When the Co-In-Zn compound Co4InZn in #187 is calculated with LDA, the density of states within about 0.2 eV of the Fermi level is 1.635 states/eV per atom, the spin polarisation near the Fermi level is -67.31 % and the largest spin moment on one atom is 1.380 μB. We ran revPBE on the Lu-Al-Sn compound LuAlSn in #74 and found that its density of states within about 0.2 eV of the Fermi level is 0.426 states/eV per atom. When the Sr-Ag-Hg compound SrAg2Hg in #63 (+1.2% axial strain in the [001] direction) is calculated with r2SCAN+SOC, the density of states within about 0.2 eV of the Fermi level is 0.406 states/eV per atom. When niobium tungsten sulfide (NbWS4) in #187 (-1.6% equibiaxial strain in (0001)) is calculated with rev-vdW-DF2, the density of states within about 0.2 eV of the Fermi level is 0.420 states/eV per atom, the energy relative to the unstrained cell is 8.489 meV/atom and the mean in-plane stress, positive in tension is -4.498 GPa. When Pt4GePb in #187 is calculated with r2SCAN, the density of states within about 0.2 eV of the Fermi level is 0.560 states/eV per atom. We ran PW91 on neodymium selenide (Nd2Se3) in #164 and found that its density of states within about 0.2 eV of the Fermi level is 5.806 states/eV per atom, its spin polarisation near the Fermi level is 100 % and its largest spin moment on one atom is 3.115 μB. When FeO in Fm-3m (+1.6% biaxial strain in the (111) plane) is calculated with WC, the density of states within about 0.2 eV of the Fermi level is 0.650 states/eV per atom, the mean Fermi velocity is 2.989 10⁵ m/s, the spin polarisation near the Fermi level is -91.83 % and the largest spin moment on one atom is 3.574 μB. Experimentally, FeO (Fm-3m) has an ordered moment of 4.03 μB (for Fe, for the composition Fe₀.₉₉O, at 8 K, by neutron diffraction, on a powder). When niobium aluminum carbide (NbAlC2) in #156 is calculated with PBEsol+SOC, the density of states within about 0.2 eV of the Fermi level is 0.165 states/eV per atom and the mean Fermi velocity is 4.115 10⁵ m/s. When tin germanide (SnGe) in #156 (at the lattice parameters of InSn) is calculated with rSCAN (remark: doubtful), the density of states within about 0.2 eV of the Fermi level is 0.484 states/eV per atom and the mean Fermi velocity is 8.784 10⁵ m/s. We ran PBEsol on barium copper phosphide (BaCuP) in #194 and found that its density of states within about 0.2 eV of the Fermi level is 0.152 states/eV per atom. When PbSi4Ge5 in #119 (-2% equibiaxial strain in (001)) is calculated with revTPSS, the density of states within about 0.2 eV of the Fermi level is 0.117 states/eV per atom. We ran SCAN on ZrRuNiSi2 in I-4m2 and found that its density of states within about 0.2 eV of the Fermi level is 0.435 states/eV per atom. We ran PBE on Sn3Ge4C in P3m1 (remark: doubtful) and found that its density of states within about 0.2 eV of the Fermi level is 0.125 states/eV per atom. When TaWC2 in P4/mmm (-0.75% biaxial strain in the (001) plane) is calculated with PBE, the density of states within about 0.2 eV of the Fermi level is 0.393 states/eV per atom and the mean Fermi velocity is 8.397 10⁵ m/s. When SnSTe in #187 (at the lattice parameters of ReSTe) is calculated with LDA, the density of states within about 0.2 eV of the Fermi level is 0.428 states/eV per atom. We ran PBEsol on barium calcium rhenium sulfide (Ba2CaReS6) in #87 (-1% axial strain in the [001] direction) and found that its density of states within about 0.2 eV of the Fermi level is 0.486 states/eV per atom, its energy relative to the unstrained cell is 0.566 meV/atom and its uniaxial stress, positive in tension is -0.780 GPa. We ran PBE+D3(BJ) on InGaAsSb in R3m (+3.6% biaxial strain in the (0001) plane, other dimensions held) and found that its density of states within about 0.2 eV of the Fermi level is 0.113 states/eV per atom, its energy relative to the unstrained cell is 23.69 meV/atom and its mean in-plane stress, positive in tension is 3.401 GPa. When Bi2SbTe3 in P-3m1 is calculated with r2SCAN (remark: doubtful), the density of states within about 0.2 eV of the Fermi level is 0.604 states/eV per atom. When NbSbCl in #156 is calculated with r2SCAN, the density of states within about 0.2 eV of the Fermi level is 0.497 states/eV per atom and the mean Fermi velocity is 4.533 10⁵ m/s. We ran PBE on α-Ti and found that its density of states within about 0.2 eV of the Fermi level is 1.093 states/eV per atom, its mean Fermi velocity is 2.715 10⁵ m/s, its Drude plasma energy (mean over directions) is 3.960 eV, its Drude plasma energy (in the basal plane) is 3.925 eV, its Drude plasma energy (along c) is 4.030 eV and its resistivity times mean free path, ρλ (mean over directions) is 11.36 10⁻¹⁶ Ω m². In experiments on it, the plasma energy is 2.52 eV (Drude fit by eye to infrared optical constants). When Ga2NP in #156 is calculated with PBE, the density of states within about 0.2 eV of the Fermi level is 0.084 states/eV per atom. When HfSi3C2Ge2 in #156 (P = 6 GPa) is calculated with rSCAN, the density of states within about 0.2 eV of the Fermi level is 0.396 states/eV per atom. When FeSbS4 in #187 is calculated with PBE+D3(BJ), the density of states within about 0.2 eV of the Fermi level is 0.524 states/eV per atom, the spin polarisation near the Fermi level is -36.94 % and the largest spin moment on one atom is 1.775 μB. We ran LDA on the Ga-Sn compound Ga2Sn in #194 (remark: doubtful) and found that its density of states within about 0.2 eV of the Fermi level is 0.361 states/eV per atom.